Simulation summary

MoCr4Nb2Ta (Pmmm, #47) by DFT (PBEsol) => average volume per atom 14 Å3/atom
C15 Cr2Nb (Fd-3m, #227) by PET-OMAD-S (machine-learned potential) => average volume per atom 14 Å3/atom; vs experiment: volume 14.13 Å³/atom (diffraction)